Task: estimate the HSE06@PBE result for AgGaTe2 (I-42d).
Answer: computed lowest direct band-gap energy E_dir 1.079 eV
In experiments on AgGaTe2 (I-42d), the band gap is 1.32 eV.